Formula, Space group, Case, Theory, Result, measured
GeO2, Pa-3, at 6 GPa, CHGNet 0.3.0+D3(BJ) (machine-learned potential), average volume per atom 9 Å3/atom, GeO2 (P42/mnm) at ambient pressure: volume = 9.26 Å³/atom (diffraction)
Sn2Si3C4Ge, R3m, at 6 GPa, revTPSS, computed band gap 0.0 eV, -